Calculated properties

| Compound | Symmetry | Case | experiment | Method | Computed energy band gap [eV] |
|---|---|---|---|---|---|
| strontium magnesium antimonide Sr2MgSb2 | Cmc21 | -2.4% uniaxial strain parallel to [001] | - | TASK | 1.79 |
| lanthanum iron germanide LaFe2Ge2 | I4/mmm | +1.6% uniaxial strain parallel to [100] | unstrained LaFe2Ge2 (I4/mmm): band gap = 0 eV (a metal, no gap) | HSEsol | 0.00 |
| TaV2Ge6 | C222 | - | - | HSE | 0.00 |
| rhombohedral LaGaO3 | R-3c | -2% uniaxial strain along [0001] | unstrained LaGaO3 (orthorhombic perovskite, Pnma): band gap = 4.4 eV | HSE | 5.49 |
| platinum monogermanide | P213 | - | PtGe (phase not stated): band gap = 0 eV (a metal, no gap) | r²SCAN | 0.00 |
| Au-Zn compound Au5Zn | P2/m | - | - | HSE | 0.00 |
| double perovskite strontium aluminum niobate | - | +1% biaxial strain parallel to (110) | - | DD-r²SCANH | 5.39 |
| Mg3CdSSeTe2 | Cm | at 2 GPa | - | r²SCAN+D3(BJ) | 2.13 |